* Sr2LaNbO6 in C2/m, #12: sX-LDA calculated band gap 4.51 eV
* ordered TaGa0.75Al0.25 in Pmm2, #25: DFT-PBEsol calculated band gap 0.00 eV
* Mg2LaAs2 in P-3m1, #164: mBEEF volume 23.8 Å³ per atom
* IrRh6In in P4/mmm, #123, uniaxial [001] strain of +3%: r2SCAN+SOC volume 14.6 Å³ per atom
* Pt in Fm-3m: rev-vdW-DF2 elastic constant C44 73.94 GPa, Poisson's ratio (Hill average) 0.390, longitudinal speed of sound in a polycrystal 4.070 km/s, transverse speed of sound in a polycrystal 1.725 km/s, elastic Debye temperature 232.8 K [lab value: C44 76.5 GPa (single crystal, 300 K), Poisson's ratio 0.38 (fcc), longitudinal speed of sound 3.96 km/s (298 K), transverse speed of sound 1681 m/s, or 1.681 km/s (polycrystal, 293 K), Debye temperature 225 K (average value)]
* A15 Ta3Sn: DFT-PBEsol volume 18.2 Å³ per atom [lab value: volume 18.36 Å³/atom (diffraction)]
* Ga4AsTe3 in Cmmm, #65: DFT (r2SCAN) volume 23.4 Å³ per atom
* MgTa2O6 in P42/mnm, #136, uniaxial [110] strain of +3%: rev-vdW-DF2 calculated smallest direct gap 2.902 eV [lab value: unstrained MgTa2O6 (P42/mnm): band gap 4.28 eV (absorption edge in optical transmission)]